Computed values

We ran DFT (LDA) on CdNaP (F-43m, cubic) and found that its atomic volume is 20 Å³/atom.
We ran hybrid DFT (HSE06) on Cu<sub>3</sub>AsSe<sub>4</sub> (I-42m, tetragonal) (+1.6% uniaxial strain along [001]) and found that its atomic volume is 22 Å³/atom.
We ran hybrid DFT (HSE06) on Cd<sub>5</sub>ZnMgTe<sub>7</sub> (Cm, monoclinic) (at 1 GPa) and found that its atomic volume is 33 Å³/atom.
When ScB2 (P6/mmm) is measured, the volume is 10.08 Å³/atom (diffraction). We ran PET-OMAD-S (machine-learned potential) on AlB2-type scandium diboride and found that its atomic volume is 10 Å³/atom.
When ordered In<sub>0.25</sub>Al<sub>0.75</sub>As<sub>0.5</sub>Sb<sub>0.5</sub> (R3m, rhombohedral) is calculated with hybrid DFT (HSE06), the atomic volume is 27 Å³/atom.
In the lab, MnBa2TeO6 (Fm-3m) shows a volume of 13.84 Å³/atom (100 K, diffraction). We ran DFT (r2SCAN) on MnBa<sub>2</sub>TeO<sub>6</sub> (Fm-3m, cubic) (remark: not the ground state) and found that its atomic volume is 14 Å³/atom.
When ordered Ga<sub>0.5</sub>Al<sub>0.5</sub>P (P3m1, trigonal) is calculated with DFT (PBEsol), the atomic volume is 20 Å³/atom.
We ran r2SCAN+D3(BJ)-ATM+SOC on monoclinic Rb₄H₄TeSSe₂ (Cm, no. 8) and found that its atomic volume is 29 Å³/atom.
We ran DFT (r2SCAN) on Zr<sub>3</sub>Mg (Pmmn, orthorhombic) and found that its atomic volume is 23 Å³/atom.
When GaAuMg<sub>6</sub> (I4/mmm, tetragonal) is calculated with OFR2, the atomic volume is 19 Å³/atom.
When InGaAl3As5 (Imm2) is calculated with GFN1-xTB (tight binding), the atomic volume is 23 Å³/atom.
We ran MACE-MPA-0+D3(BJ) (machine-learned potential) on Al<sub>2</sub>Mg<sub>2</sub>S<sub>3</sub>Te<sub>2</sub> (P-3m1, trigonal) (-1.6% biaxial strain in the (0001) plane) and found that its atomic volume is 23 Å³/atom.
We ran MACE-MPA-0 (machine-learned potential) on Ti6GaN (R-3) and found that its atomic volume is 15 Å³/atom.
When Li<sub>2</sub>KSbSe<sub>3</sub>S (Cm, monoclinic) is calculated with DFT (PBEsol), the atomic volume is 26 Å³/atom.
We ran DFT (r2SCAN) on ordered Rb<sub>0.5</sub>K<sub>1.5</sub>ZnAsH (Pm, monoclinic) (-3.6% uniaxial strain along [001]) and found that its atomic volume is 26 Å³/atom.
We ran r2SCAN+rVV10 on TaVO<sub>4</sub> (I4<sub>1</sub>md, tetragonal) and found that its atomic volume is 11 Å³/atom.
We ran PET-MAD-S 1.6 (machine-learned potential) on ordered Cd<sub>0.75</sub>Hg<sub>0.25</sub>S<sub>0.25</sub>Se<sub>0.75</sub> (Pm, monoclinic) and found that its atomic volume is 28 Å³/atom.
When AuPdV<sub>3</sub> (Fmm2, orthorhombic) is calculated with vdW-DF2, the atomic volume is 16 Å³/atom.
When PdCa<sub>3</sub>Ba (Pm-3m, cubic) is calculated with TPSS, the atomic volume is 39 Å³/atom.
We ran DFT (PBEsol) on ordered Si<sub>0.5</sub>Ge<sub>0.5</sub>O<sub>2</sub> (Pnc2, orthorhombic) and found that its atomic volume is 8 Å³/atom.
We ran DFT (PBEsol) on Ag<sub>3</sub>BaSi (R3m, rhombohedral) and found that its atomic volume is 23 Å³/atom.
We ran SevenNet-l3i5 (machine-learned potential) on ZnAu<sub>2</sub>Sc<sub>2</sub>Ag<sub>3</sub> (P-4m2, tetragonal) and found that its atomic volume is 18 Å³/atom.
We ran WC on Bi<sub>2</sub>LaO<sub>4</sub>Br (P4/mmm, tetragonal) (+1.6% uniaxial strain along [100]) and found that its atomic volume is 18 Å³/atom.
When SnZrCa<sub>2</sub>N<sub>4</sub> (P2/m, monoclinic) (at 2 GPa) is calculated with DFT (r2SCAN), the atomic volume is 13 Å³/atom.